Calculations on Li7Ag2N3 (R-3m, no. 166) with PBE (remark: without LO-TO splitting) yield a top optical phonon of 683 cm-1.

With PET-OMAD-S (machine-learned potential), we obtain for B2AsSb (P3m1, no. 156) (-2.4% (0001) biaxial strain) (remark: without LO-TO splitting) a top optical phonon of 671 cm-1.

With MACE-MPA-0 (machine-learned potential), we obtain for Ni3Ag3Sb2 (P4mm) (remark: without LO-TO splitting) a top optical phonon of 180 cm-1.

With PBE+D3(BJ), we obtain for 1T-vanadium disulfide (lattice fixed to that of TaS2) (remark: without LO-TO splitting) a top optical phonon of 366 cm-1. Experimentally, unstrained VS2 (P-3m1) has a highest zone-centre phonon of 390 cm⁻¹ (powder, 5 K, far-infrared absorption in a CsI pellet).

With PET-OMat-S (machine-learned potential), we obtain for Pd4Au3Ag2Sn3 (P-3m1) (remark: without LO-TO splitting) a top optical phonon of 146 cm-1.

With PET-OMAD-S (machine-learned potential), we obtain for PtNiSi2 (Pmc21, no. 26) (at 15 GPa) (remark: without LO-TO splitting) a top optical phonon of 448 cm-1.

Calculations on ordered Sn0.5Ge0.25Si0.25O2 (Cmm2, no. 35) (+1.5% (010) biaxial strain) with MACE-MPA-0 (machine-learned potential) (remark: without LO-TO splitting) yield a top optical phonon of 776 cm-1.

Calculations on ZrTaC2 (P4/mmm, no. 123) (applied [001]–[110] shear of +6.75%) with PBE (remark: without LO-TO splitting) yield a top optical phonon of 633 cm-1.

With PBEsol, we obtain for GaAlPAs (Pmm2) (-0.8% uniaxial strain along [010]) (remark: without LO-TO splitting) a top optical phonon of 425 cm-1.

With r2SCAN, we obtain for TiW (Pm-3m, no. 221) (remark: without LO-TO splitting) a top optical phonon of 248 cm-1.

Calculations on a sheet of MoSSe (+4.8% biaxial strain in its plane) with PET-OMAD-S (machine-learned potential) (remark: without LO-TO splitting) yield a top optical phonon of 405 cm-1.

Calculations on SrHfCo2Ga10 (Pmmm, no. 47) with MACE-MPA-0 (machine-learned potential) (remark: without LO-TO splitting) yield a top optical phonon of 248 cm-1.

Calculations on HfGeSi4O12 (C2, no. 5) with MACE-MPA-0+D3(BJ) (machine-learned potential) (remark: without LO-TO splitting) yield a top optical phonon of 1106 cm-1.

Calculations on Zr2Nb2CrC5 (R-3m, no. 166) with PET-OMat-S (machine-learned potential) (remark: without LO-TO splitting) yield a top optical phonon of 641 cm-1.

With LDA, we obtain for RuNb3O8 (Immm, no. 71) (remark: without LO-TO splitting) a top optical phonon of 775 cm-1.

With MACE-MPA-0 (machine-learned potential), we obtain for ordered Zr0.5Ti0.5N (P4/mmm, no. 123) (remark: without LO-TO splitting) a top optical phonon of 510 cm-1.